Formula	Space group	Case	Functional	Calculated smallest direct gap [eV]	measured
Y2O3	Pbcn	on the lattice of In2O3	HSE06+D3(BJ)-ATM	6.174	unstrained Y2O3 (Ia-3): band gap 5.6 eV (approximate value)
Ruddlesden-Popper O₄SnSr₂	I4/mmm	at 4 GPa	DFT (PBE)	3.206	O4SnSr2 (Cmce) at ambient pressure: optical gap 4.6 eV (roughly, at an unstated temperature, by optical absorption)
K₂N₂TeZn₃	P6/mmm	-	hybrid DFT (HSE06)	1.804	-
O₉TeW₂	Cmmm	-3.6% uniaxial strain along [100], other dimensions held	DFT (PBE)	1.439	-